First-principles data

Crystal, Space group, System, Method, Remark, Result, experimental value
half-Heusler TiIrAs, -, +1% biaxial strain in the (001) plane, PBEsol on HSE06 bands+SOC, -, "electron mobility at 300 K (mean over directions) 568.6 cm²/(V s); electron mobility at 300 K (in the strained plane, on average) 583.5 cm²/(V s); electron mobility at 300 K (normal to the strained plane) 538.9 cm²/(V s); hole mobility at 300 K (mean over directions) 179.4 cm²/(V s); hole mobility at 300 K (in the strained plane, on average) 171.8 cm²/(V s); hole mobility at 300 K (normal to the strained plane) 194.7 cm²/(V s)", -
Li3PS3, "R3m, rhombohedral", -, DD-r²SCANH, -, calculated band gap 3.96 eV, -
Si2GeP4, "Imma, orthorhombic", -, v2-sregTM, -, density of states within about 0.4 eV of the Fermi level 0.381 states/eV per atom, -
indium monoantimonide-I, -, +1% biaxial strain in the (001) plane, r2SCAN, without LO-TO splitting, highest zone-center phonon frequency 172 cm⁻¹, "unstrained InSb (F-43m): highest zone-centre phonon = 179.5 cm⁻¹ (300 K, THz-TDS and far-FTIR reflectivity)"